Relaxed structures from a DFT study of interstitial W in Nb2O5 (C2/c)

They can include metastable forms and reference structures, such as a clean host or a free molecule. Learned potentials proposed many of the starting structures, and made any amorphous part.

A periodic cell (Nb20O50W, charge +5, net moment 1 μB), relaxed in HSE06 with forces of up to 0.18 eV/Å left:
71
Lattice="6.3972 -7.3394 0.0298 -7.8231 -2.4465 5.3619 -4.9713 -7.3394 -5.4214" pbc="T T T"
Nb -0.722 -13.614 -4.178
O -5.332 -6.795 -4.064
Nb -3.553 -11.149 -4.022
Nb -3.51 -6.161 -4.037
O -1.704 -15.05 -3.415
O -1.701 -10.177 -3.356
O 2.192 -11.989 -2.753
O -4.213 -9.54 -2.825
O -7.047 -10.075 -2.578
O -0.773 -7.652 -2.5
O -0.644 -12.627 -2.433
O -3.187 -11.874 -2.03
O 3.184 -9.437 -2.002
O -3.263 -7.027 -1.969
Nb -1.487 -10.727 -1.479
Nb -7.976 -8.798 -1.44
Nb -4.22 -8.585 -1.363
Nb -4.209 -13.41 -1.346
O -5.964 -12.768 -1.317
Nb 2.224 -10.919 -1.328
O 0.337 -10.361 -1.334
O -6.08 -7.804 -1.348
Nb -1.475 -6.133 -1.285
Nb 2.073 -6.105 -1.287
O 0.326 -5.452 -1.339
Nb -6.595 -6.026 -0.772
O -2.152 -14.323 -0.719
O -8.825 -11.904 -0.673
O -2.456 -9.369 -0.626
O 3.974 -6.991 -0.61
O -2.49 -4.574 -0.647
O -4.772 -14.932 -0.103
O -4.931 -10.001 -0.118
O 1.443 -7.63 -0.135
O -5.009 -5.214 -0.15
O 1.46 -2.763 -0.074
O -1.385 -11.995 0.002
O -1.467 -2.202 0.134
O -7.825 -14.39 0.205
O -7.828 -9.528 0.17
O -1.495 -7.072 0.22
O -3.868 -12.555 0.709
O -10.337 -10.137 0.692
O 2.458 -5.269 0.727
O -3.962 -2.804 0.7
O -4.001 -7.609 0.812
O -6.739 -6.666 1.189
Nb -8.517 -11.01 1.334
O -0.366 -4.399 1.347
Nb -2.139 -3.714 1.308
O -6.722 -11.659 1.358
Nb -4.957 -10.983 1.379
O -0.346 -9.254 1.414
Nb 1.438 -8.607 1.359
Nb -8.7 -6.144 1.42
Nb -2.094 -8.586 1.47
W -4.822 -6.21 1.619
O -3.138 -10.107 2.057
O -9.552 -7.693 2.055
O -3.163 -5.226 2.051
O -5.642 -9.504 2.571
O 0.81 -7.094 2.626
O -5.659 -4.665 2.589
O -2.144 -7.586 2.935
O -8.518 -5.165 2.867
O -4.645 -6.992 3.43
O -4.677 -2.153 3.411
Nb -2.824 -10.97 4.056
O -1.054 -10.327 4.113
Nb -5.717 -3.758 4.137
Nb -2.792 -6.068 4.155

A periodic cell (Nb20O50W, charge +4), relaxed in HSE06 with forces of up to 0.25 eV/Å left:
71
Lattice="6.3972 -7.3394 0.0298 -7.8231 -2.4465 5.3619 -4.9713 -7.3394 -5.4214" pbc="T T T"
Nb -0.71 -13.374 -4.156
Nb -3.616 -11.054 -4.156
O 1.013 -14.141 -4.105
Nb -3.58 -6.203 -4.13
O -1.75 -14.977 -3.448
O -1.786 -10.146 -3.432
O -4.296 -9.537 -2.953
O 2.124 -11.979 -2.913
O -7.235 -10.039 -2.663
O -0.783 -12.455 -2.617
O -0.789 -7.641 -2.609
O 3.132 -9.425 -2.105
O -3.292 -7.031 -2.082
O -3.276 -11.911 -2.048
Nb 2.306 -10.99 -1.481
W -1.571 -10.943 -1.546
Nb -4.347 -8.539 -1.488
O -6.069 -12.744 -1.391
O 0.355 -10.401 -1.38
Nb -7.886 -8.548 -1.384
O -6.099 -7.881 -1.437
Nb -1.474 -6.161 -1.424
Nb 2.092 -6.11 -1.371
O 0.292 -5.478 -1.403
Nb -4.28 -13.418 -1.348
O -8.898 -11.877 -0.792
O -2.447 -9.518 -0.838
O -2.502 -14.362 -0.732
O 3.91 -6.982 -0.726
O -2.536 -4.586 -0.749
O -4.984 -14.952 -0.185
O -4.939 -10.052 -0.24
O 1.403 -7.6 -0.197
O 1.412 -2.739 -0.217
O -5.076 -5.121 -0.09
O -7.898 -14.366 0.04
O -1.497 -12.045 0.094
O -7.881 -9.521 0.095
O -1.497 -7.132 0.08
O -1.644 -2.192 0.061
Nb 0.107 -11.013 0.515
O -3.976 -12.577 0.633
O -10.393 -10.158 0.561
O -3.987 -7.722 0.609
O 2.391 -5.227 0.641
O 2.158 -10.138 0.684
O -6.781 -11.677 1.271
Nb -8.565 -11.059 1.258
Nb -4.991 -11.017 1.252
O -0.356 -9.302 1.304
Nb -2.239 -8.542 1.323
O -6.78 -6.806 1.297
Nb -8.655 -6.215 1.306
O -0.454 -4.345 1.288
Nb -2.219 -3.714 1.304
Nb 1.557 -8.351 1.404
Nb -4.986 -6.338 1.427
O -3.159 -10.106 1.928
O -9.622 -7.724 1.95
O -3.245 -5.242 1.982
O -5.832 -4.513 2.358
O -5.656 -9.494 2.478
O 0.627 -7.055 2.538
O -8.634 -5.163 2.741
O -2.223 -7.593 2.792
O -4.739 -6.951 3.305
O -4.725 -2.1 3.358
Nb -2.906 -10.956 3.997
O -1.102 -10.337 4.033
Nb -2.874 -5.997 3.977
Nb -5.712 -3.601 4.016

A periodic cell (Nb20O50W, charge +3, net moment 1 μB), relaxed in HSE06 with forces of up to 0.20 eV/Å left:
71
Lattice="6.3972 -7.3394 0.0298 -7.8231 -2.4465 5.3619 -4.9713 -7.3394 -5.4214" pbc="T T T"
Nb -0.714 -13.427 -4.058
Nb -3.625 -11.038 -4.054
O -5.355 -6.793 -4.07
Nb -3.566 -6.157 -4.08
O -1.752 -15.001 -3.37
O -1.755 -10.157 -3.379
O 2.233 -11.969 -2.819
O -4.249 -9.533 -2.828
O -0.732 -7.572 -2.701
O -0.75 -12.504 -2.561
O -7.151 -10.043 -2.55
O -3.247 -11.898 -2.03
O 3.083 -9.384 -2.022
O -3.246 -7.019 -1.978
Nb -7.876 -8.429 -1.57
O 0.282 -5.517 -1.557
Nb -4.262 -13.424 -1.379
O -6.051 -12.768 -1.375
Nb 2.095 -10.933 -1.361
O 0.327 -10.321 -1.416
O -6.09 -7.879 -1.376
Nb -1.484 -10.961 -1.346
Nb -4.299 -8.577 -1.321
Nb -1.648 -6.12 -1.248
Nb 2.294 -6.087 -1.223
O -2.453 -14.297 -0.718
O -8.829 -11.85 -0.726
O -2.466 -9.438 -0.677
O 3.904 -6.993 -0.72
O -2.472 -4.541 -0.655
O -4.949 -14.952 -0.158
O -4.935 -5.124 -0.179
O -4.97 -10.024 -0.133
O 1.403 -7.601 -0.139
O 1.453 -2.699 -0.098
O -7.877 -14.376 0.13
O -1.393 -11.914 0.146
O -7.887 -9.332 0.2
O -1.439 -7.058 0.216
O -1.494 -2.13 0.153
O -10.365 -10.142 0.621
O -4.01 -12.548 0.657
O -3.927 -7.646 0.667
O 2.387 -5.233 0.668
O -3.982 -2.763 0.662
Nb -8.653 -11.212 1.198
Nb -8.549 -6.073 1.221
O -6.806 -11.643 1.277
Nb -4.987 -11.077 1.336
O -0.411 -9.258 1.331
Nb 1.349 -8.589 1.341
O -6.614 -6.827 1.303
Nb -4.823 -6.037 1.333
O -0.415 -4.336 1.293
Nb -2.19 -3.608 1.326
Nb -2.213 -8.62 1.364
W -7.599 -8.4 1.853
O -9.526 -7.78 1.946
O -3.238 -10.117 2.02
O -3.136 -5.202 2.032
O -5.817 -9.316 2.423
O 0.718 -7.082 2.565
O -5.665 -4.634 2.551
O -8.618 -5.212 2.842
O -2.195 -7.612 2.85
O -4.665 -6.991 3.413
O -4.679 -2.107 3.361
Nb -2.844 -11.068 3.967
O -1.101 -10.329 4.011
Nb -2.837 -6.098 4.016
Nb -5.703 -3.611 4.019

A periodic cell (Nb20O50W, charge +2), relaxed in HSE06 with forces of up to 0.16 eV/Å left:
71
Lattice="6.3972 -7.3394 0.0298 -7.8231 -2.4465 5.3619 -4.9713 -7.3394 -5.4214" pbc="T T T"
Nb -0.745 -13.477 -4.071
Nb -3.595 -11.064 -4.072
O -5.34 -6.779 -4.094
Nb -3.555 -6.159 -4.095
O -1.737 -15.013 -3.379
O -1.738 -10.14 -3.394
O -4.236 -9.538 -2.864
O 2.239 -11.958 -2.838
O -0.639 -7.613 -2.659
O -0.745 -12.498 -2.595
O -7.151 -10.056 -2.564
O -3.235 -11.893 -2.051
O 3.118 -9.396 -2.03
O -3.267 -7.029 -2.024
Nb -4.242 -13.417 -1.372
O -6.028 -12.78 -1.399
Nb -1.461 -10.983 -1.36
Nb 2.117 -10.921 -1.381
O 0.338 -10.318 -1.418
Nb -4.303 -8.586 -1.36
Nb -7.887 -8.495 -1.448
O -6.08 -7.904 -1.411
O 0.245 -5.41 -1.366
Nb -1.676 -6.084 -1.311
Nb 2.168 -6.005 -1.312
O -2.425 -14.321 -0.726
O -8.8 -11.844 -0.733
O -2.453 -9.454 -0.702
O 3.939 -6.983 -0.723
O -2.493 -4.516 -0.673
O -4.93 -14.955 -0.177
O -4.951 -10.071 -0.196
O 1.428 -7.58 -0.159
O -4.942 -5.134 -0.207
O 1.484 -2.706 -0.119
O -7.854 -14.389 0.092
O -1.389 -11.935 0.132
O -1.477 -7.077 0.134
O -1.481 -2.127 0.13
O -7.781 -9.308 0.27
O -10.325 -10.132 0.628
O -3.95 -7.655 0.636
O -3.972 -2.752 0.649
O -3.973 -12.566 0.652
O 2.433 -5.223 0.687
O -6.792 -11.696 1.237
Nb -8.624 -11.202 1.188
Nb -4.993 -11.061 1.306
O -0.371 -9.226 1.331
Nb -2.173 -8.629 1.319
Nb 1.407 -8.553 1.325
O -6.635 -6.834 1.318
Nb -8.557 -6.055 1.283
Nb -4.807 -6.052 1.295
O -0.397 -4.332 1.293
Nb -2.172 -3.601 1.313
O -3.186 -10.126 1.978
O -9.515 -7.767 1.964
O -3.141 -5.199 1.981
W -7.505 -8.407 2.077
O -5.729 -9.451 2.373
O -5.66 -4.625 2.526
O 0.746 -7.071 2.566
O -2.193 -7.602 2.8
O -8.586 -5.176 2.827
O -4.662 -6.964 3.388
O -4.653 -2.113 3.39
Nb -2.89 -10.951 4.002
O -1.086 -10.328 4.018
Nb -2.827 -6.117 4.006
Nb -5.705 -3.633 4.006

A periodic cell (Nb20O50W, charge +1, net moment 1 μB), relaxed in HSE06 with forces of up to 0.11 eV/Å left:
71
Lattice="6.3972 -7.3394 0.0298 -7.8231 -2.4465 5.3619 -4.9713 -7.3394 -5.4214" pbc="T T T"
Nb -0.747 -13.481 -4.088
Nb -3.581 -11.047 -4.072
O -5.348 -6.788 -4.097
Nb -3.561 -6.158 -4.089
O -1.743 -15.007 -3.389
O -1.732 -10.142 -3.407
O -4.223 -9.527 -2.861
O 2.227 -11.954 -2.846
O -0.744 -12.5 -2.607
O -7.158 -10.042 -2.582
O -0.735 -7.652 -2.581
O -3.234 -11.895 -2.048
O 3.116 -9.399 -2.03
O -3.291 -7.009 -2.01
Nb -7.87 -8.494 -1.456
Nb -4.243 -13.415 -1.367
O -6.032 -12.78 -1.394
Nb -1.453 -10.986 -1.368
Nb 2.13 -10.936 -1.373
O 0.345 -10.323 -1.414
Nb -4.279 -8.566 -1.356
O -6.073 -7.901 -1.405
Nb -1.606 -6.09 -1.326
Nb 2.147 -5.994 -1.312
O 0.271 -5.365 -1.306
O -2.433 -14.32 -0.731
O -8.821 -11.859 -0.73
O -2.45 -9.459 -0.707
O 3.939 -6.99 -0.725
O -2.488 -4.516 -0.679
O -4.938 -14.957 -0.176
O -4.951 -10.067 -0.194
O 1.428 -7.583 -0.161
O -4.948 -5.126 -0.203
O 1.471 -2.699 -0.122
O -7.855 -14.394 0.082
O -1.38 -11.947 0.118
O -1.45 -7.09 0.145
O -1.479 -2.133 0.123
O -7.819 -9.362 0.218
O -10.335 -10.129 0.631
O -3.936 -7.663 0.635
O -3.976 -12.568 0.65
O 2.434 -5.218 0.686
O -3.972 -2.749 0.651
Nb -8.606 -11.162 1.213
O -6.789 -11.684 1.251
Nb -4.975 -11.051 1.309
O -0.365 -9.237 1.336
Nb -2.166 -8.604 1.314
Nb 1.405 -8.556 1.326
O -6.604 -6.819 1.328
Nb -8.537 -6.09 1.273
Nb -4.834 -6.064 1.297
O -0.39 -4.32 1.317
Nb -2.171 -3.619 1.3
O -9.535 -7.791 1.945
O -3.19 -10.116 1.976
O -3.13 -5.199 1.985
W -7.544 -8.436 2.066
O -5.753 -9.454 2.378
O -5.64 -4.606 2.528
O 0.743 -7.068 2.567
O -2.183 -7.6 2.804
O -8.597 -5.173 2.812
O -4.654 -6.966 3.378
O -4.659 -2.102 3.383
Nb -2.884 -10.961 3.991
O -1.083 -10.329 4.018
Nb -2.841 -6.103 4.004
Nb -5.692 -3.624 4.01

A periodic cell (Nb20O50W), relaxed in HSE06 with forces of up to 0.16 eV/Å left:
71
Lattice="6.3972 -7.3394 0.0298 -7.8231 -2.4465 5.3619 -4.9713 -7.3394 -5.4214" pbc="T T T"
Nb -3.52 -11.032 -4.065
O -5.344 -6.824 -4.065
Nb -0.751 -13.495 -4.034
Nb -3.605 -6.1 -3.987
O -1.734 -15.027 -3.397
O -1.765 -10.122 -3.375
O 2.116 -11.895 -2.831
O -4.236 -9.534 -2.848
O -7.132 -10.06 -2.635
O -0.76 -7.582 -2.568
O -0.738 -12.518 -2.533
O -3.204 -11.884 -2.046
O 3.155 -9.419 -1.963
O -3.264 -7.015 -2.028
Nb -4.108 -13.477 -1.401
O -5.956 -12.68 -1.389
Nb -1.465 -10.994 -1.351
Nb -7.802 -8.578 -1.419
O -6.026 -7.92 -1.365
Nb -1.458 -6.09 -1.352
O 0.346 -10.324 -1.33
Nb -4.235 -8.577 -1.342
Nb 2.15 -6.072 -1.336
O 0.338 -5.449 -1.325
Nb 2.134 -10.876 -1.241
O -8.851 -11.902 -0.776
O -2.397 -14.359 -0.743
O -2.436 -9.453 -0.691
O 3.971 -6.978 -0.661
O -2.461 -4.549 -0.713
O -4.978 -15.022 -0.336
O -4.92 -10.113 -0.164
O -4.94 -5.167 -0.156
O 1.474 -7.625 -0.132
O 1.465 -2.724 -0.133
O -1.519 -11.976 0.139
O -7.853 -9.518 0.088
O -1.481 -7.07 0.131
O -1.466 -2.181 0.109
O -7.778 -14.369 0.258
W -5.94 -13.426 0.587
O -10.367 -10.13 0.593
O -3.967 -2.802 0.646
O -3.966 -12.735 0.7
O -3.949 -7.689 0.688
O 2.465 -5.228 0.709
O -6.927 -11.755 1.259
Nb -8.705 -10.977 1.294
O -0.372 -9.241 1.334
O -6.727 -6.807 1.326
Nb -8.518 -6.181 1.341
Nb -4.935 -6.146 1.335
O -0.351 -4.349 1.34
Nb -2.127 -3.719 1.301
Nb -5.004 -11.045 1.376
Nb -2.173 -8.603 1.361
Nb 1.41 -8.574 1.369
O -3.145 -10.125 2.016
O -9.578 -7.676 1.958
O -3.141 -5.23 1.988
O 0.732 -7.062 2.478
O -5.645 -4.633 2.531
O -5.722 -9.531 2.565
O -2.145 -7.594 2.844
O -8.563 -5.169 2.8
O -4.66 -2.118 3.339
O -4.656 -7.018 3.389
Nb -2.857 -10.948 4.03
O -1.068 -10.345 4.03
Nb -2.829 -6.042 4.004
Nb -5.661 -3.629 4.011

A periodic cell (Nb20O50W, charge +2, net moment 2 μB), relaxed in HSE06 with forces of up to 0.11 eV/Å left:
71
Lattice="6.3972 -7.3394 0.0298 -7.8231 -2.4465 5.3619 -4.9713 -7.3394 -5.4214" pbc="T T T"
Nb -0.741 -13.46 -4.069
Nb -3.596 -11.031 -4.067
O -5.327 -6.751 -4.094
Nb -3.546 -6.133 -4.082
O -1.744 -14.991 -3.396
O -1.736 -10.115 -3.391
O -4.229 -9.51 -2.853
O 2.275 -11.942 -2.83
O -0.745 -12.475 -2.592
O -7.159 -10.037 -2.571
O -0.702 -7.617 -2.58
O -3.237 -11.875 -2.041
O 3.122 -9.395 -2.02
O -3.255 -6.992 -2.019
Nb -7.881 -8.482 -1.459
Nb -4.243 -13.41 -1.393
O -6.037 -12.775 -1.392
Nb -1.458 -10.946 -1.379
Nb 2.128 -10.919 -1.359
O 0.341 -10.31 -1.41
Nb -4.292 -8.545 -1.354
O -6.073 -7.881 -1.418
Nb -1.635 -6.083 -1.264
Nb 2.141 -5.975 -1.28
O 0.217 -5.376 -1.341
O -2.432 -14.303 -0.739
O -8.826 -11.844 -0.721
O -2.446 -9.428 -0.701
O 3.938 -6.97 -0.698
O -2.497 -4.512 -0.657
O -4.916 -14.929 -0.165
O -4.946 -10.059 -0.193
O 1.416 -7.578 -0.167
O -4.958 -5.121 -0.187
O 1.466 -2.677 -0.113
O -7.868 -14.376 0.091
O -1.403 -11.905 0.134
O -1.486 -2.13 0.133
O -7.769 -9.351 0.209
O -1.477 -7.046 0.2
O -10.315 -10.101 0.634
O -3.963 -7.653 0.647
O -3.977 -2.744 0.648
O -3.955 -12.558 0.654
O 2.426 -5.198 0.699
Nb -8.615 -11.156 1.191
O -6.796 -11.683 1.257
Nb -4.991 -11.043 1.305
O -0.378 -9.22 1.339
Nb -2.181 -8.619 1.338
Nb 1.402 -8.55 1.322
O -6.689 -6.796 1.317
Nb -4.861 -6.059 1.313
Nb -8.582 -5.993 1.255
O -0.399 -4.316 1.318
Nb -2.179 -3.616 1.322
O -9.421 -7.75 1.935
O -3.201 -10.118 1.984
O -3.163 -5.193 1.988
W -7.442 -8.504 2.085
O -5.728 -9.487 2.391
O 0.733 -7.054 2.546
O -5.67 -4.599 2.533
O -2.202 -7.603 2.821
O -8.598 -5.144 2.801
O -4.675 -6.958 3.375
O -4.662 -2.089 3.381
Nb -2.908 -10.93 4.027
O -1.097 -10.316 4.025
Nb -2.843 -6.099 4.006
Nb -5.711 -3.608 4.01

A periodic cell (Nb20O50W, charge +3, net moment 3 μB), relaxed in HSE06 with forces of up to 0.12 eV/Å left:
71
Lattice="6.3972 -7.3394 0.0298 -7.8231 -2.4465 5.3619 -4.9713 -7.3394 -5.4214" pbc="T T T"
Nb -0.718 -13.454 -4.055
O -5.331 -6.773 -4.082
Nb -3.55 -6.139 -4.085
Nb -3.617 -11.019 -4.047
O -1.745 -15.005 -3.384
O -1.755 -10.138 -3.385
O 2.278 -11.958 -2.825
O -4.252 -9.52 -2.836
O -0.747 -12.489 -2.574
O -7.16 -10.051 -2.565
O -0.734 -7.623 -2.606
O -3.243 -11.888 -2.035
O 3.108 -9.4 -2.013
O -3.246 -7.005 -1.998
Nb -7.884 -8.451 -1.517
Nb -4.254 -13.422 -1.401
O -6.048 -12.774 -1.384
Nb -1.468 -10.938 -1.383
Nb 2.118 -10.935 -1.353
O 0.335 -10.323 -1.41
O -6.086 -7.882 -1.39
O 0.278 -5.484 -1.447
Nb -4.3 -8.56 -1.331
Nb -1.644 -6.124 -1.246
Nb 2.201 -6.005 -1.202
O -2.445 -14.301 -0.734
O -8.853 -11.876 -0.73
O -2.463 -9.432 -0.693
O 3.907 -6.98 -0.687
O -2.479 -4.542 -0.66
O -4.932 -14.937 -0.165
O 1.407 -7.608 -0.151
O -4.956 -5.133 -0.186
O -4.965 -10.042 -0.148
O 1.445 -2.697 -0.104
O -7.882 -14.389 0.106
O -1.413 -11.901 0.14
O -1.494 -2.147 0.141
O -7.844 -9.396 0.161
O -1.467 -7.048 0.228
O -10.344 -10.122 0.629
O -3.973 -12.552 0.657
O -3.961 -7.656 0.661
O 2.404 -5.23 0.681
O -3.981 -2.77 0.652
Nb -8.636 -11.171 1.177
Nb -8.588 -5.982 1.228
O -6.806 -11.673 1.27
Nb -5.002 -11.056 1.335
O -0.405 -9.247 1.337
Nb 1.371 -8.59 1.331
O -6.7 -6.814 1.308
Nb -4.877 -6.063 1.318
O -0.407 -4.335 1.312
Nb -2.192 -3.639 1.335
Nb -2.206 -8.63 1.361
O -9.421 -7.755 1.911
O -3.232 -10.119 2.01
W -7.509 -8.54 1.954
O -3.173 -5.215 2.009
O -5.784 -9.449 2.445
O 0.724 -7.073 2.545
O -5.687 -4.627 2.538
O -2.212 -7.618 2.843
O -8.618 -5.165 2.799
O -4.696 -6.998 3.39
O -4.681 -2.107 3.365
Nb -2.903 -10.971 4.03
O -1.112 -10.337 4.024
Nb -2.838 -6.102 4.013
Nb -5.715 -3.618 4.006

A periodic cell (Nb20O50W, charge +6), relaxed in DD-RSH-CAM with forces of up to 0.24 eV/Å left:
71
Lattice="6.3972 -7.3394 0.0298 -7.8231 -2.4465 5.3619 -4.9713 -7.3394 -5.4214" pbc="T T T"
Nb -0.729 -13.388 -4.204
Nb -3.684 -11.086 -4.195
O 1.023 -14.122 -4.131
Nb -3.625 -6.164 -4.054
O -1.78 -14.991 -3.453
O -1.677 -10.14 -3.391
O -4.231 -9.588 -2.955
O 2.077 -11.979 -2.892
O -0.786 -12.499 -2.657
O -7.278 -10.04 -2.708
O -0.794 -7.593 -2.653
O 3.103 -9.464 -2.101
O -3.296 -7.04 -2.123
O -3.189 -11.901 -2.034
W -1.613 -10.931 -1.727
Nb 2.249 -10.994 -1.455
Nb -4.318 -8.571 -1.506
Nb -7.866 -8.501 -1.453
O -6.074 -7.934 -1.491
O -6.072 -12.776 -1.384
Nb -1.475 -6.153 -1.432
Nb 2.081 -6.138 -1.369
O 0.289 -5.504 -1.392
Nb -4.323 -13.481 -1.289
O 0.215 -10.522 -1.249
O -2.407 -9.545 -0.87
O -2.599 -4.589 -0.76
O -2.452 -14.327 -0.739
O -8.889 -11.868 -0.746
O 3.895 -7.017 -0.723
O -4.906 -10.061 -0.254
O -4.947 -14.936 -0.158
O 1.396 -7.594 -0.193
O 1.406 -2.741 -0.197
O -7.917 -14.392 0.005
O -1.522 -7.147 0.046
O -5.061 -5.113 -0.014
O -1.701 -2.229 0.04
O -1.422 -11.833 0.08
O -7.868 -9.476 0.056
O -3.928 -12.556 0.593
O -10.408 -10.126 0.57
O -3.981 -7.766 0.561
O 2.386 -5.219 0.639
O 2.052 -10.15 0.678
Nb 0.169 -11.151 0.805
Nb -8.446 -10.941 1.19
O -6.734 -11.628 1.29
Nb -4.924 -10.979 1.252
O -0.358 -9.341 1.303
Nb -2.201 -8.551 1.307
O -6.763 -6.697 1.278
Nb -8.664 -6.206 1.279
O -0.489 -4.363 1.257
Nb -2.245 -3.728 1.284
Nb 1.509 -8.334 1.401
Nb -4.927 -6.43 1.447
O -3.177 -10.096 1.942
O -9.616 -7.667 1.97
O -3.267 -5.26 1.991
O -5.787 -4.508 2.435
O -5.649 -9.474 2.466
O 0.635 -7.043 2.56
O -2.233 -7.581 2.742
O -8.634 -5.12 2.682
O -4.736 -6.967 3.305
O -4.741 -2.086 3.375
Nb -2.928 -10.989 3.991
O -1.11 -10.382 4.044
Nb -2.895 -5.988 3.977
Nb -5.71 -3.501 4.172

A periodic cell (Nb20O50W, charge +5, net moment 1 μB), relaxed in DD-RSH-CAM with forces of up to 0.18 eV/Å left:
71
Lattice="6.3972 -7.3394 0.0298 -7.8231 -2.4465 5.3619 -4.9713 -7.3394 -5.4214" pbc="T T T"
Nb -0.719 -13.614 -4.195
O -5.326 -6.754 -4.067
Nb -3.546 -11.149 -4.012
Nb -3.499 -6.149 -4.032
O -1.699 -15.044 -3.417
O -1.699 -10.17 -3.338
O -4.205 -9.55 -2.797
O 2.199 -11.997 -2.733
O -7.059 -10.059 -2.604
O -0.784 -7.64 -2.52
O -0.652 -12.636 -2.444
O -3.19 -11.878 -2.041
O 3.181 -9.455 -2.01
O -3.262 -7.037 -1.976
Nb -1.489 -10.73 -1.476
Nb -7.975 -8.804 -1.447
Nb -4.214 -8.589 -1.355
Nb -4.215 -13.409 -1.341
O -5.971 -12.802 -1.319
Nb 2.223 -10.925 -1.323
O 0.333 -10.394 -1.334
O -6.075 -7.805 -1.342
Nb -1.484 -6.139 -1.295
Nb 2.077 -6.106 -1.276
O 0.325 -5.488 -1.334
O -8.527 -6.998 -0.753
Nb -6.615 -6.029 -0.803
O -8.822 -11.914 -0.659
O -2.454 -9.378 -0.625
O 3.981 -7.004 -0.598
O -2.505 -4.586 -0.637
O -5.038 -5.248 -0.167
O -4.749 -14.917 -0.084
O -4.915 -9.981 -0.091
O 1.462 -7.622 -0.11
O -1.401 -12.012 -0.033
O 1.483 -2.749 -0.044
O -7.837 -9.549 0.146
O -1.49 -2.215 0.11
O -7.841 -14.398 0.183
O -1.513 -7.081 0.195
O -3.86 -12.542 0.702
O -10.333 -10.121 0.689
O 2.46 -5.264 0.721
O -3.973 -2.806 0.694
O -4.005 -7.588 0.825
O -6.747 -6.63 1.171
Nb -8.516 -11.005 1.331
O -0.363 -4.363 1.346
Nb -2.144 -3.717 1.303
O -6.717 -11.621 1.36
Nb -4.95 -10.971 1.392
O -0.344 -9.209 1.419
Nb 1.448 -8.601 1.369
Nb -8.696 -6.135 1.408
Nb -2.098 -8.577 1.464
W -4.828 -6.195 1.621
O -3.131 -10.098 2.067
O -9.552 -7.674 2.06
O -3.165 -5.213 2.061
O -5.621 -9.513 2.598
O -5.647 -4.675 2.618
O 0.83 -7.101 2.652
O -8.526 -5.159 2.847
O -2.157 -7.577 2.913
O -4.649 -7.001 3.429
O -4.666 -2.165 3.412
Nb -2.828 -10.985 4.047
Nb -2.809 -6.077 4.144
O -7.453 -3.032 4.089
Nb -5.711 -3.76 4.153

A periodic cell (Nb20O50W, charge +4), relaxed in DD-RSH-CAM with forces of up to 0.24 eV/Å left:
71
Lattice="6.3972 -7.3394 0.0298 -7.8231 -2.4465 5.3619 -4.9713 -7.3394 -5.4214" pbc="T T T"
Nb -0.715 -13.368 -4.164
O 1.016 -14.096 -4.108
Nb -3.604 -11.046 -4.149
Nb -3.573 -6.196 -4.124
O -1.758 -14.965 -3.447
O -1.784 -10.135 -3.426
O 2.14 -11.985 -2.894
O -4.282 -9.547 -2.93
O -7.253 -10.03 -2.688
O -0.794 -12.441 -2.642
O -0.809 -7.634 -2.635
O 3.134 -9.443 -2.113
O -3.297 -7.044 -2.089
O -3.27 -11.922 -2.044
Nb 2.318 -11.004 -1.472
W -1.567 -10.947 -1.536
Nb -4.348 -8.546 -1.481
O -6.068 -12.78 -1.39
O 0.364 -10.431 -1.366
Nb -7.894 -8.553 -1.391
O -6.101 -7.921 -1.442
Nb -1.478 -6.174 -1.437
Nb 2.095 -6.116 -1.364
O 0.291 -5.52 -1.404
Nb -4.273 -13.422 -1.343
O -8.901 -11.886 -0.793
O -2.45 -9.531 -0.841
O -2.495 -14.368 -0.725
O 3.909 -6.996 -0.722
O -2.538 -4.599 -0.743
O -4.962 -14.94 -0.162
O -4.922 -10.04 -0.214
O 1.415 -7.58 -0.173
O 1.429 -2.73 -0.195
O -5.072 -5.101 -0.065
O -7.919 -14.377 0.013
O -1.668 -2.206 0.038
O -1.483 -12.045 0.096
O -7.897 -9.53 0.072
O -1.512 -7.149 0.053
Nb 0.095 -11.003 0.519
O -3.969 -12.566 0.626
O -10.396 -10.148 0.553
O -3.988 -7.709 0.61
O 2.39 -5.213 0.633
O 2.138 -10.125 0.68
Nb -8.571 -11.055 1.245
O -6.782 -11.639 1.266
Nb -4.987 -11.013 1.261
O -0.362 -9.3 1.292
Nb -2.244 -8.537 1.316
O -6.776 -6.777 1.307
Nb -8.654 -6.208 1.301
O -0.448 -4.309 1.293
Nb -2.214 -3.712 1.298
Nb 1.555 -8.35 1.41
Nb -4.986 -6.327 1.428
O -3.16 -10.095 1.937
O -9.617 -7.711 1.958
O -3.242 -5.233 1.988
O -5.826 -4.496 2.358
O -5.643 -9.507 2.502
O 0.643 -7.07 2.562
O -8.645 -5.156 2.722
O -2.231 -7.584 2.768
O -4.742 -6.955 3.29
O -4.727 -2.108 3.36
Nb -2.915 -10.964 3.992
O -1.107 -10.379 4.038
Nb -2.875 -6.001 3.968
Nb -5.71 -3.605 4.02
